{"formula": "AgAl", "sg": "P-6m2", "case": "neutral antisite silver on the aluminum sublattice (Ag_Al), 36-atom cell, Al-rich", "xc": "PET-OMAD-S (machine-learned potential)", "E_form [eV]": -0.09}
{"formula": "MgZnO2", "sg": "Cmmm", "case": "(010) surface, 3.9 Å film", "xc": "PBE+D3", "E_surf [J m-2]": 3.50}
{"formula": "Al2PAs", "sg": "P3m1", "case": "neutral phosphorus vacancy (V_P), 36-atom cell", "xc": "PBE+rVV10L", "remark": "doubtful", "net spin magnetic moment per cell [Bohr magnetons]": 0.249, "largest local magnetic moment (spin contribution) [Bohr magnetons]": 0.014}
{"formula": "α-cristobalite silica(100)", "case": "7.5 Å film", "xc": "GGA-PBEsol", "E_surf [J m-2]": 0.48, "experiment": "SiO2 (amorphous): mean surface energy 0.27 J/m² (surface enthalpy)"}
{"formula": "rock-salt TiN", "sg": "Fm-3m", "case": "(110) surface, 9.0 Å film", "xc": "MS2", "calculated band gap [eV]": 0.00, "experiment": "bulk TiN (rock-salt (B1), Fm-3m): band gap 0 eV (a metal, no gap)"}
{"formula": "Cu2HfP2", "sg": "P-3m1", "xc": "GGA-PBEsol", "average DOS within approximately ±0.4 eV of the Fermi level [states/eV per atom]": 0.149}
{"formula": "WSSe", "sg": "P3m1", "case": "2D sheet, 3 layers", "xc": "PET-MAD-S 1.6+D3(BJ) (machine-learned potential)", "cleavage energy [J m-2]": 0.48}
{"formula": "SnSiGe2", "sg": "P3m1", "xc": "PET-OMat-S (machine-learned potential)", "mean atomic volume [Å³/atom]": 25.8}
{"formula": "NbO2", "sg": "P63/mmc", "xc": "r2SCAN meta-GGA", "remark": "doubtful: it includes the strain energy of another functional's geometry", "ΔH_f [eV atom⁻¹]": -2.41, "experiment": "NbO2 (I41/a): formation enthalpy -796 kJ/mol, or -2.75 eV/atom (298 K, thermochemical tables)"}
{"formula": "zirconium (Zr)", "sg": "Fm-3m", "case": "(001) slab, 9.1 Å film", "xc": "EAM (force field)", "E_surf [J m-2]": 1.37, "experiment": "Zr (α (hcp), P63/mmc): mean surface energy 1.9 J/m²"}
{"formula": "Sn2Si3Ge5", "sg": "Cm", "case": "antimony replacing germanium (Sb_Ge) (site 2 of 5), 1 in 15", "xc": "LAK", "calculated gap between the highest occupied and lowest unoccupied levels [eV]": 0.000}
{"formula": "dinickel boride (Ni2B)", "sg": "I4/mcm", "case": "phosphorus replacing boron (P_B), 1 in 8", "xc": "WC", "average DOS within approximately ±0.4 eV of the Fermi level [states/eV per atom]": 0.644}
{"formula": "Ga4PAs2Sb", "sg": "Cm", "xc": "GGA-PBEsol", "Ga–neighbour distance averaged over the 4 closest atoms [Å]": 2.479}
{"formula": "MgCdS2", "sg": "R-3m", "case": "neutral antisite magnesium on the cadmium sublattice (Mg_Cd), 28-atom cell, from the pure elements", "xc": "GGA-PBE", "E_form [eV]": -1.85}
{"formula": "LiBi(110)", "sg": "P4/mmm", "case": "18.8 Å film", "xc": "GGA-PBEsol", "remark": "doubtful", "E_surf [J m-2]": 0.46}
{"formula": "Hf2SSe2Te", "sg": "P3m1", "case": "neutral antisite selenium on the sulfur sublattice (Se_S), 24-atom cell", "xc": "r2SCAN+D3(BJ)", "mean outward relaxation of the nearest neighbours around the defect [Å]": 0.037, "maximum change in position of a host atom [Å]": 0.049}
{"formula": "Ru2GaAl(110)", "sg": "P4/mmm", "case": "6.3 Å film", "xc": "GGA-PBE", "average DOS within approximately ±0.2 eV of the Fermi level [states/eV per atom]": 0.979}
{"formula": "ZrSnS2Se2", "sg": "Pm", "case": "sheet, 1 layer", "xc": "HSE06 hybrid DFT", "calculated direct gap E_g,dir [eV]": 1.138}
{"formula": "aluminum arsenide (AlAs)", "case": "(110) slab, 6.1 Å film", "xc": "DFT-LDA", "remark": "doubtful: it includes the strain energy of another functional's geometry", "E_surf [J m-2]": 0.95}
{"formula": "SnGeSeTe", "sg": "R3m", "case": "(11-20) surface, 4.2 Å film", "xc": "GGA-PBE", "electron affinity [eV]": 3.86}
{"formula": "WMo(010)", "sg": "Imma", "case": "8.9 Å film", "xc": "GGA-PBE", "work function [eV]": 4.84}
{"formula": "6H-lead iodide", "case": "2D sheet, 2 layers", "xc": "HSE06@PBE", "ionization potential (IP) [eV]": 6.68}
{"formula": "Ba2S3(110)", "sg": "I41md", "case": "8.3 Å film", "xc": "HSE06 hybrid DFT", "calculated direct gap E_g,dir [eV]": 3.168}
{"formula": "chalcopyrite magnesium silicon arsenide(110)", "sg": "I-42d", "case": "10.5 Å film", "xc": "r2SCAN meta-GGA", "electron affinity [eV]": 4.23}
{"formula": "GaAlN2", "sg": "Cm", "case": "(010) surface, 7.9 Å film", "xc": "r2SCAN meta-GGA", "ionization potential (IP) [eV]": 5.95}
{"formula": "BiSbTe2", "sg": "P3m1", "case": "neutral bismuth vacancy (V_Bi) (site 1 of 3), 36-atom cell", "xc": "PBE+D3(BJ)", "remark": "doubtful: the moment doesn't fit the electron count, so bands are partly filled on this k-mesh", "calculated widest band gap in the vicinity of the Fermi level [eV]": 0.237, "calculated gap between the highest occupied and lowest unoccupied levels [eV]": 0.000}
{"formula": "CdZn2Se3(010)", "sg": "Imm2", "case": "18.7 Å film", "xc": "PBEsol+D3(BJ)", "ionization potential (IP) [eV]": 5.66}
{"formula": "Nb3VC2N2", "sg": "P-6m2", "xc": "PET-MAD-S 1.6 (machine-learned potential)", "G_H [GPa]": 85.66, "Hill-averaged Young's modulus [GPa]": 227.5, "elastic stiffness constant C11 [GPa]": 325.0, "elastic stiffness constant C12 [GPa]": 227.7, "elastic stiffness constant C13 [GPa]": 81.60, "elastic stiffness constant C33 [GPa]": 560.5}
{"formula": "InGa2AlO6", "sg": "R3", "xc": "SevenNet-l3i5 (machine-learned potential)", "mean atomic volume [Å³/atom]": 10.5}
{"formula": "Mo2Fe(001)", "sg": "Fmmm", "case": "6.4 Å film", "xc": "PET-OMat-S (machine-learned potential)", "E_surf [J m-2]": 2.97}
{"formula": "Cd2Sn2GeO8", "sg": "P-1", "case": "Cr substituting for Sn, 1 in 4", "xc": "WC", "net spin magnetic moment per cell [Bohr magnetons]": 1.969, "largest local magnetic moment (spin contribution) [Bohr magnetons]": 1.913}
{"formula": "TiMnGa2(110)", "sg": "Pmmm", "case": "8.8 Å film", "xc": "PW91", "work function [eV]": 4.41}